Ge3ZrO8 (Amm2, #38)
functional: HSE06@PBE
calculated Eg: 3.5 eV

indium(II) telluride (P63/mmc, #194), uniaxially strained by +1.6% along [11-20], zero transverse strain
functional: DFT-LDA
energy difference ΔE with respect to the unstrained lattice: 1.601 meV atom⁻¹
uniaxial stress σ (positive in tension): 0.931 GPa

dibismuth triselenide (Pnma, #62), (100)-plane biaxial strain: +2%, cell clamped out of plane
functional: PBE+D3(BJ)
remark: doubtful
harmonic average of the effective mass of holes over crystal directions: 0.378 mₑ
measured: unstrained Bi2Se3 (R-3m): hole mass 0.12 m_e

Cs2SiP2 (Ibam)
functional: GGA-PBEsol
a: 7.382 Å
unit-cell edge length b: 14.07 Å
unit-cell parameter c: 6.143 Å
mass density: 3.704 g/cm3
average nearest-neighbor distance ⟨dNN⟩: 2.745 Å
shortest Si–neighbor distance in the first coordination shell: 2.280 Å
measured: a = 14.127, b = 7.462, c = 6.196 Å (published cell from J. Less-Common Met. 175, on the paper's own axes)

lithium indate (P4/nmm, #129), (001)-plane biaxial strain: -1.5%
functional: DFT-LDA
energy difference ΔE with respect to the unstrained lattice: 3.095 meV atom⁻¹
average of the two in-plane principal stresses (tension taken as positive): -3.028 GPa

ordered VS0.5Se1.5 (P3m1, #156)
functional: GGA-PBEsol
remark: doubtful: it includes the strain energy of another functional's geometry
formation energy from the elements: -0.9 eV atom⁻¹

ordered ZnS0.5Te0.5 (P3m1, #156), (11-20)-plane biaxial strain: -1.5%
functional: PBE+D3(BJ)
remark: doubtful: the gap is so narrow that the bands may be inverted
electron effective mass: 0.15 mₑ

ordered CdS0.5Se0.5 (P4/mmm, #123), under uniaxial strain of +1.6% in the [001] direction
functional: MACE-MPA-0 (machine-learned potential)
remark: without LO-TO splitting
highest Γ-point phonon frequency: 173 cm-1

ordered In0.75Ga0.25P0.25Sb0.75 (Pmm2, #25)
functional: GGA-PBEsol
atomic volume: 31 Å^3/atom

GeSi2 (P-3m1), -3.6% biaxial strain in the (0001) plane, other dimensions held
functional: GGA-PBEsol
energy difference ΔE with respect to the unstrained lattice: 40.34 meV atom⁻¹
average of the two in-plane principal stresses (tension taken as positive): -9.014 GPa

NbN (Fm-3m), at 7.5 GPa
functional: r²SCAN
atomic volume: 11 Å^3/atom
measured: NbN (Fm-3m) at ambient pressure: volume 10.50 Å³/atom (diffraction)

NaMoS3 (Pm-3m)
functional: PET-MAD-S 1.6 (machine-learned potential)
incompressibility: 93 GPa

MgAl2SnO6 (R32, #155), under 4 GPa
functional: SCAN
atomic volume: 9 Å^3/atom

Ga2AlN3 (Imm2, #44), under uniaxial strain of -1% in the [010] direction
functional: r²SCAN
remark: without LO-TO splitting
highest Γ-point phonon frequency: 722 cm-1

VSSe, sheet, on the lattice of MoSSe
functional: GGA-PBE
remark: doubtful
CBM depth below vacuum: 5.8 eV

ordered Hf0.5Zr0.5Se5, nanosheet, in-plane strain: +0.5%, biaxial
functional: vdW-DF-cx
work function Φ: 5.1 eV

Si2CGe (P3m1), -3.6% uniaxial strain along [0001], other dimensions held
functional: DFT-LDA
electronic density of states near the Fermi level (within about 0.2 eV): 0.202 states/eV per atom
mean carrier speed at the Fermi energy: 5.253 10⁵ m/s
energy difference ΔE with respect to the unstrained lattice: 19.75 meV atom⁻¹
uniaxial stress σ (positive in tension): -12.74 GPa

In2GaP3 (Imm2, #44), under uniaxial strain of +1.6% in the [010] direction
functional: PET-OMAD-S (machine-learned potential)
lowest q = 0 optical phonon frequency ν_opt (minus sign if imaginary): 65.76 cm-1

ordered GaTe0.25Se0.25S0.5 (Ama2, #40)
functional: r²SCAN
atomic volume: 24 Å^3/atom

strontium aluminum niobate (P4/mmm, #123)
functional: GGA-PBE
polycrystalline shear modulus in the Voigt-Reuss-Hill approximation: 106.0 GPa
VRH Young's modulus: 261.5 GPa
elastic stiffness c11: 325.5 GPa
elastic stiffness c12: 92.96 GPa
elastic stiffness c13: 95.34 GPa

ScB3O6 (C2)
functional: GGA-PBE
remark: without LO-TO splitting
highest Γ-point phonon frequency: 1482 cm-1

Pb3Zr2TiO9 (Pm, #6), (010)-plane biaxial strain: -1.6%
functional: GGA-PBEsol
atomic volume: 14 Å^3/atom

BeCdZnS3 (P3m1, #156)
functional: MACE-MPA-0 (machine-learned potential)
incompressibility: 63 GPa

ReMn2O6 (P42/mnm)
functional: r²SCAN
total magnetic moment per atom: 1.0 μB per atom